First-principles data

[LDA] RbKNaP in P63mc: theoretical smallest direct gap = 0.270 eV
[mBEEF] Cd3Hg3Se2Te4 in Cm, +2.4% uniaxial strain along [010] (remark: doubtful: the gap is so narrow that the bands may be crossed or inverted): theoretical smallest direct gap = 0.144 eV
[HSE] NaYO2 in R-3m, rhombohedral, on the lattice of YCuO2: theoretical smallest direct gap = 3.292 eV
[r2SCAN+D3(BJ)] Bi2BaO4 in C2/m, monoclinic, -1.2% biaxial strain in the (100) plane: theoretical smallest direct gap = 3.161 eV
[HSE06+D3] γ-gallium selenide in R3m, rhombohedral, +1.6% uniaxial strain along [11-20], other dimensions held: theoretical smallest direct gap = 1.723 eV, strain energy Es = 1.674 meV/atom, uniaxial normal stress (compression negative) = 1.610 GPa [observed: unstrained GaSe (R3m): band gap = 2.1 eV (Photoluminescence)]
[HSE] Sc2SSe2 in Immm, +3% biaxial strain in the (001) plane, other dimensions held: theoretical smallest direct gap = 2.201 eV
[M08-SO] SrCuAgSiSSe3 in P1: theoretical smallest direct gap = 4.147 eV
[r²SCAN] ZrTl2F6 in P-3m1, trigonal: theoretical smallest direct gap = 5.583 eV
[HSE] Sn2ZnCdAs4 in I-4, tetragonal, at 6 GPa: theoretical smallest direct gap = 0.874 eV
[PBE0] Zn2Mg3Te5 in I-4m2, tetragonal: theoretical smallest direct gap = 3.186 eV
[sX-LDA] B3PAsSb in P3m1, trigonal, -0.8% uniaxial strain along [0001]: theoretical smallest direct gap = 1.837 eV
[HSE] Nb2LuLaO8 in Cm, monoclinic, +2% biaxial strain in the (001) plane: theoretical smallest direct gap = 4.493 eV
[HSE] Al5P3As2 in Imm2, orthorhombic: theoretical smallest direct gap = 2.028 eV
[r2SCAN+rVV10] ThSe2Cl2 in C2/m, monoclinic, +1.5% biaxial strain in the (001) plane: theoretical smallest direct gap = 1.367 eV
[GGA-PBEsol] AlIn2Sb3 in I-4m2, tetragonal, on the lattice of In2GaSb3 (remark: doubtful: a control may not isolate what it is meant to, or may not be quite as described): theoretical smallest direct gap = 0.219 eV
[HSE] cooperite (platinum(II) sulfide), +1.5% shear strain between [110] and [001]: theoretical smallest direct gap = 1.763 eV [observed: unstrained PtS (P42/mmc): optical gap = 0.8 eV (300 K, direct)]
[GW (G₀W₀@r2SCAN)] RbTaF6 (rubidium hexafluorotantalate) in Fm-3m, cubic, +1% uniaxial strain along [111]: theoretical smallest direct gap = 11.42 eV
[HSE] Hg2MgTe3 in Imm2, orthorhombic, at 6 GPa: theoretical smallest direct gap = 1.359 eV
[TASK] h-boron nitride in P63/mmc, hexagonal, +1.2% biaxial strain in the (0001) plane: theoretical smallest direct gap = 6.165 eV [observed: BN (hexagonal layered, P63/mmc): smallest direct gap = 6.36 eV (film, 300 K, photocurrent excitation spectroscopy)]
[HSE] Zn2MgO3 in P3m1, trigonal, +4.5% biaxial strain in the (0001) plane: theoretical smallest direct gap = 2.799 eV [observed: Zn2MgO3 (alloy, P63mc): band gap = 3.99 eV (film, optical transmission)]
[DSH] wurtzite-derived zinc silicon nitride, +5.4% shear strain between [001] and [100] (remark: doubtful: differences from other cells or methods may come from unequal k-meshes, smearings or other settings): theoretical smallest direct gap = 5.775 eV
[M06] Mg2ZnO3 in P-6m2, +2% biaxial strain in the (0001) plane, other dimensions held: theoretical smallest direct gap = 4.767 eV
[HSE] zinc-blende SnGe, -2.25% biaxial strain in the (110) plane, other dimensions held (remark: doubtful): theoretical smallest direct gap = 0.288 eV
[M05-2X] BiBa in P-62m, hexagonal: theoretical smallest direct gap = 3.175 eV